Calculated properties

DFT (PBE) gives the (100) matlockite-type BaFI surface (4.6 Å film) an ionization potential (IP) of 6.1 eV.

DFT (LDA) gives a Te-on-Sb substitution in ordered AlSb0.75As0.25 (P-43m) (1 in 12) a theoretical max. energy gap near EF of 0.777 eV and a theoretical E_gap (HOMO-LUMO) of 0.000 eV.

revPBE+D3 gives ZnCdIn4O8 (F-43m) (remark: doubtful: it includes the strain energy of another functional's geometry) an E_form of -1.5 eV atom⁻¹.

DFT (r2SCAN) predicts that a neutral Bi vacancy in Laves phase KBi2 (24-atom cell) has an average outward movement of the atoms coordinating the defect site of 0.011 Å and a max. displacement of host atoms of 0.055 Å.

DFT (PBEsol) predicts that the (001) surface of CoPtAl2 (P21) (4.7 Å film) has a mean NN distance of 2.402 Å, a film thickness measured between the outermost atomic centers of 2.971 Å and a minimum distance between any two atoms of 2.394 Å.

DFT (PBE) gives the (11-20) ordered GaP0.5As0.5 surface (R3m) (3.9 Å film) a conduction band minimum below the vacuum level of 3.5 eV.

DFT (r2SCAN) predicts that the (100) surface of HInO2 (Pmn21) (8.3 Å film) has a film thickness measured between the outermost atomic centers of 6.905 Å and a minimum distance between any two atoms of 1.016 Å.

PET-OMat-S (machine-learned potential) predicts that a neutral Se vacancy (site 1 of 5) in a sheet of Sn3SSe5 (27-atom cell, from the pure elements) has an energy of formation of 1.1 eV.

DFT (PBE) gives MnNiTi2O6 (R3) (remark: not the ground state) a mass density of 4.780 g/cm³, a mean NN distance of 1.911 Å, a unit cell dimension a of 5.124 Å, a c-axis length of 14.00 Å, an average bond length from Mn to its 6 closest atoms of 2.165 Å and an average bond length from Ni to its 6 closest atoms of 2.083 Å.

Experiment gives Li2GeO3 (Cmc21) an optical gap of 6.0 eV. HSE06@PBE predicts that Li2GeO3 (Cmc21) has a theoretical minimum direct band gap of 5.593 eV.

DFT (PBEsol) gives Sn2SiGeS8 (C2) a cell volume per atom of 25 Å3/atom.

Experiment gives bulk TiO2 (anatase, I41/amd) a smallest direct gap of 3.98 eV (experiment quoted from earlier work). DFT (PBEsol) gives the (10-11) surface of TiO2 (P6222) (7.8 Å film) a theoretical minimum direct band gap of 3.569 eV.

PET-OMAD-S+D3(BJ) (machine-learned potential) predicts that GaAl3P2Sb2 (R3m) has a stiffness matrix element C44 of 27.59 GPa.

MS2 gives the (010) BiSeCl surface (Pnma) (8.3 Å film) an ionization potential (IP) of 6.1 eV.

hybrid DFT (HSE06) gives the (11-20) ordered Mg0.5Zn0.5O surface (P3m1) (4.9 Å film) an ionization potential (IP) of 6.8 eV.

DFT (PBEsol) predicts that the (111) Co surface (Fm-3m) (10.0 Å film) has a mean NN distance of 2.413 Å, a film thickness measured between the outermost atomic centers of 7.934 Å and a minimum distance between any two atoms of 2.405 Å.